First-principles data

BaSrCuO2Se [I4/mmm] by r²SCAN → average volume per atom 19.0 Å³ per atom
AgLi₂PS₄ [I4̄2m] by r²SCAN → average volume per atom 19.9 Å³ per atom
Ta₂WMo₂C₅ [P3m1] by GGA-PBEsol → average volume per atom 10.6 Å³ per atom
Ra₂LaFeO₆ [Fm3̄m] by HSE (remark: not the ground state) → average volume per atom 15.1 Å³ per atom
BiInSb₂Se₆ [Imm2] by r²SCAN → average volume per atom 26.5 Å³ per atom
Ga₃AlN₃Sb [P3m1] by PET-OMat-S (machine-learned potential) → average volume per atom 15.2 Å³ per atom
ZrSnSe₃Te [P3m1] by rVV10 → average volume per atom 28.3 Å³ per atom
Hf₃S₃SeTe₂ [P31m] by r2SCAN+D3(BJ) → average volume per atom 25.9 Å³ per atom
beta-trigermanium tetranitride, under 5 GPa pressure by optB88-vdW → average volume per atom 12.4 Å³ per atom
ordered In₁.₅Ga₀.₅NSb [Cm] by r²SCAN → average volume per atom 22.3 Å³ per atom
LaAu₄Sn [P6/mmm] by HSE → average volume per atom 22.3 Å³ per atom
Cd₂ZnSe₃ [Cc] by GGA-PBEsol → average volume per atom 26.0 Å³ per atom
K₂HgSnSe₄ [I4̄2m] by GGA-PBEsol → average volume per atom 27.9 Å³ per atom; vs experimental value: volume = 28.27 Å³/atom (diffraction)
YCo₂Ge₂ [I4/mmm] by HSE → average volume per atom 15.4 Å³ per atom
Sr₃Ga₂SnSi [Imm2] by HSE → average volume per atom 29.1 Å³ per atom
Co₅Pd [P3̄m1], under 15 GPa pressure by r²SCAN → average volume per atom 10.9 Å³ per atom
Hg₂PtCu₃ [P3̄m1] by HSE → average volume per atom 15.3 Å³ per atom
Rb₂SCl₆ [Fm3̄m] by r2SCAN+SOC → average volume per atom 27.4 Å³ per atom
η-trimanganese dinitride [I4/mmm], [001] axis strained uniaxially by -0.8% by PET-OMat-S (machine-learned potential) → average volume per atom 9.7 Å³ per atom
LuAsS2 [Cm] by r²SCAN → average volume per atom 26.1 Å³ per atom
ordered Mg₀.₇₅Hg₀.₂₅S [Cmmm] by r²SCAN → average volume per atom 18.6 Å³ per atom
Ir₅LiAl₄ [P4/mmm] by GGA-PBEsol → average volume per atom 13.0 Å³ per atom
Ta₃Ag₂ [Fmmm] by SOGGA → average volume per atom 17.0 Å³ per atom
Ca2CdIBr5 [Cm], +2.4% uniaxial strain along [010] by HSE06+D3(BJ) → average volume per atom 31.5 Å³ per atom
tetragonal zirconium oxide sulfide [P4/nmm] by HISS+SOC → average volume per atom 13.5 Å³ per atom; vs experimental value: ZrOS (P213): volume = 15.40 Å³/atom (diffraction)
L12 Cu₃Al by GGA-PBEsol → average volume per atom 12.0 Å³ per atom
Rb₃NaCuI₅ [Imm2] by r2SCAN+rVV10 → average volume per atom 38.0 Å³ per atom
CoNiHg2 [P4/mmm] by r²SCAN (remark: not the ground state) → average volume per atom 15.6 Å³ per atom
ordered AlAs₀.₂Sb₀.₈ [R3m], (0001) biaxial strain, ε = -0.8% by GGA-PBEsol → average volume per atom 27.7 Å³ per atom
Ti₄CN₃ [Amm2] by GGA-PBEsol → average volume per atom 9.8 Å³ per atom
RuPdAs [P4/nmm] by r²SCAN → average volume per atom 15.7 Å³ per atom
CdSiPBi [I2₁2₁2₁] by LDA → average volume per atom 25.5 Å³ per atom